DFT results

With MACE-MPA-0 (machine-learned potential), we obtain for In$_{4}$Al$_{2}$P$_{3}$Sb$_{3}$ in No. 156 (uniaxially strained by -0.8% along [11-20]) a strain-induced change in total energy of 0.365 meV/atom and an applied uniaxial stress (σ > 0 for tension) of -0.502 GPa.

With r2SCAN meta-GGA, we obtain for the strontium silver gallium nitride SrAgGaN in No. 129 a volume of 19 Å³/atom.

With HSE06 hybrid DFT, we obtain for the strontium tin niobium oxide SrSnNb$_{2}$O$_{8}$ in No. 12 a computed band gap of 5.7 eV.

With DFT-LDA, we obtain for BaMnNiSbAs in No. 20 (remark: doubtful: it includes the strain energy of another functional's geometry) a heat of formation of -0.5 eV atom⁻¹.

With PBE0+SOC, we obtain for the zinc zirconium titanium oxide Zn$_{2}$ZrTiO$_{6}$ in No. 146 a volume of 11 Å³/atom.

Calculations on the indium gallium gold oxide In$_{2}$GaAuO$_{6}$ in No. 2 with HSE06 hybrid DFT yield a heat of formation of -1.2 eV atom⁻¹.

With r2SCAN meta-GGA, we obtain for Ga$_{5}$N$_{4}$Sb in No. 160 a lowest optical-branch frequency at the BZ center (negative for an imaginary mode) of 35.35 cm^-1.

Calculations on In2Ti2O7 in C2/m (-3% biaxial strain in the (001) plane, other dimensions held) with HSE06 hybrid DFT yield a lowest optical-branch frequency at the BZ center (negative for an imaginary mode) of 82.41 cm^-1.

With r2SCAN meta-GGA, we obtain for beta-platinum dioxide in No. 58 (uniaxially strained by -1.5% along [001]) (remark: without LO-TO splitting) a highest optical phonon frequency at Γ of 711 cm^-1. In the lab, unstrained PtO2 (α, P-3m1) shows a highest zone-centre phonon of 560 cm⁻¹ (Eg, highest of Raman-active modes only, Raman scattering).

Calculations on Cs$_{2}$PuCl$_{6}$ (dicesium hexachloroplutonate) in No. 164 (+1.6% equibiaxial strain in (11-20)) with GGA-PBEsol yield a volume of 32 Å³/atom. Experimentally, unstrained Cs2PuCl6 (P-3m1) has a volume of 32.26 Å³/atom (diffraction).

With GGA-PBEsol, we obtain for the zirconium hafnium nitride Zr$_{2}$HfN in No. 194 a second-order elastic constant C$_{33}$ of 260.0 GPa, a second-order elastic constant C$_{44}$ of 50.62 GPa, a VRH Poisson's ratio of 0.323, a speed of sound (longitudinal, polycrystalline) of 4.910 km/s, a polycrystalline transverse sound velocity of 2.509 km/s and a θ$_{D}$ from elastic constants of 323.2 K.

Calculations on BaLa$_{2}$Zn$_{2}$ intermetallic in No. 65 (in the BaCa$_{2}$Zn$_{2}$ lattice) with PET-OMat-S (machine-learned potential) yield a lowest optical-branch frequency at the BZ center (negative for an imaginary mode) of 27.19 cm^-1.

With r²SCAN+rVV10, we obtain for Y3Rh2Ag in P4/mmm a volume of 21 Å³/atom.

Calculations on ZnTe in P6422 (+0.75% uniaxial strain along [0001]) with DD-RSH-CAM yield a computed band gap of 1.4 eV. Measurements on unstrained ZnTe (phase not stated) find a band gap of 2.26 eV (300 K, direct; zincblende and wurtzite not distinguished).

With HSE06 hybrid DFT, we obtain for Ca$_{4}$BiSe$_{2}$I in No. 139 (in the Ca$_{4}$BiTe$_{2}$I lattice) a computed band gap of 2.1 eV.

With MS0, we obtain for the tantalum vanadium indium carbide TaV$_{3}$In$_{2}$C$_{2}$ in No. 156 a D(E) averaged from about 0.2 eV below to about 0.2 eV above E$_{F}$ of 0.619 states/eV per atom.